ordered ZrSe1.5Te0.5 in P3m1, keeping the Pt2Se3Te lattice | HSEsol | density of electronic states g(E) within roughly 0.2 eV on either side of the Fermi level 0.140 states/eV per atom
SrCa2Cd in P4mm | HSEsol | density of electronic states g(E) within roughly 0.2 eV on either side of the Fermi level 0.864 states/eV per atom
Ti3Nb3C4Si2 in P3m1 | DFT (r2SCAN) | average volume per atom 12.6 Å3/atom
Pb2AlTaO6 in Fm-3m, under 1.5 GPa pressure | hybrid DFT (HSE06) | lowest zone-centre optic mode frequency (negative when imaginary) 22.43 cm^-1
CaMnRhP2 in I-4m2, -1% [100] uniaxial strain | MACE-MPA-0 (machine-learned potential) | average volume per atom 15.6 Å3/atom
SrZnSi in P63/mmc | DFT-PBEsol | formation energy per atom -0.45 eV/atom
La2ScSbTe6 in Cm | MACE-MPA-0+D3(BJ) (machine-learned potential) | formation energy per atom -1.02 eV/atom
Ba5Bi2OSe in P4/mmm | MACE-MPA-0 (machine-learned potential) | lowest zone-centre optic mode frequency (negative when imaginary) -43.03 cm^-1
ordered Sc0.5In0.5N in P2/m | DFT (LDA) | average volume per atom 11.5 Å3/atom
NaLi2BiBr6 in R-3 | hybrid DFT (HSE06) | conduction-band effective mass 0.81 m₀
ordered Cd0.4Zn0.6S0.2Te0.8 in R3m | Stillinger-Weber (force field) (remark: without LO-TO splitting) | ω_max(Γ) 387 cm^-1
Sc2AuIn in P4/mmm, under 2 GPa pressure | HISS (remark: doubtful) | average band velocity magnitude at EF 6.925 10⁵ m/s
TiSi2-type TiGe2, +0.5% biaxial strain parallel to (001) | HSE03 | average volume per atom 15.8 Å3/atom [experiment: unstrained TiGe2 (Fddd): volume = 15.97 Å³/atom (diffraction)]
MgPb2S3 in Immm | hybrid DFT (HSE06) | formation energy per atom -0.82 eV/atom
ordered AgBr0.75I0.25 in I-42m | DFT (LDA) | average volume per atom 29.3 Å3/atom
ordered YZrZn1.5Cd0.5 in I4mm | DFT (r2SCAN) | density ρ 6.555 g/cm³ | average nearest-neighbor distance ⟨dNN⟩ 2.957 Å | lattice constant a 4.910 Å | c 14.05 Å | mean nearest-neighbour (NN) distance of zinc for a coordination number of 9 3.030 Å | mean nearest-neighbour (NN) distance of cadmium for a coordination number of 9 3.075 Å
TaGa in Cmcm | hybrid DFT (HSE06) | formation energy per atom -0.30 eV/atom
Ta2Si in I4/mcm, -1.2% biaxial strain in the (110) plane | WC | calculated energy gap 0.00 eV [experiment: unstrained Ta2Si (I4/mcm): band gap = 0 eV (metallic, no gap)]
NaLiCdO2 in P3m1, +1.5% biaxial strain parallel to (11-20) | DFT (LDA) | calculated energy gap 0.86 eV
wolframite-type ScTaO4 in P2/c | r2SCAN+D3(BJ) | average volume per atom 11.6 Å3/atom
BeLi2Br4 in I-42m | DFT-PBEsol | formation energy per atom -1.44 eV/atom
Mn2Ge in P63/mmc, -0.5% biaxial strain parallel to (0001) | r2SCAN+SOC | density of electronic states g(E) within roughly 0.2 eV on either side of the Fermi level 0.471 states/eV per atom | highest spin moment of any atom 3.383 Bohr magnetons | largest magnitude of the atomic orbital moment μL 0.014 Bohr magnetons
Fe2RhAu in C2/m | vdW-DF-cx | calculated energy gap 0.00 eV
La2Pd2PNO2 in P4mm | optPBE-vdW | average volume per atom 17.3 Å3/atom
Ta5Cr in C2/m, +2% [001] uniaxial strain | PET-OMat-S (machine-learned potential) | strain energy per atom 2.555 meV per atom | longitudinal stress in uniaxial tension (+) or compression (−) 2.438 GPa
TlTaF6 in R-3m | PET-MAD-S 1.6 (machine-learned potential) | average volume per atom 16.8 Å3/atom
ordered Cu2Si0.5Ge0.5Te3 in Cm | PET-OMat-S (machine-learned potential) | formation energy per atom -0.09 eV/atom
NbVO5 in Ama2 | DFT-PBEsol | formation energy per atom -2.48 eV/atom
LiInS2 in P3m1 | HSEsol | average volume per atom 19.9 Å3/atom [experiment: LiInS2 (Pna21): volume = 22.43 Å³/atom (diffraction)]
1T-VSe2 in P-3m1, +1% [0001] uniaxial strain | r2SCAN+D3(BJ) | lattice constant a 3.398 Å | c 6.141 Å | density ρ 5.650 g/cm³ | average nearest-neighbor distance ⟨dNN⟩ 2.490 Å | min. V–1NN distance 2.490 Å | longest V bond length in the first coordination shell 2.490 Å [experiment: unstrained VSe2 (CdI2 type, P-3m1): a = 3.355, c = 6.134 Å]
CrB-type YSi in Cmcm, -3% uniaxial strain along [010] | hybrid DFT (HSE06) | lowest zone-centre optic mode frequency (negative when imaginary) 160.1 cm^-1
ordered Cs0.5Rb1.5FeO2 in Amm2 | DFT (r2SCAN) | magnetic moment per atom 0.80 μ_B/atom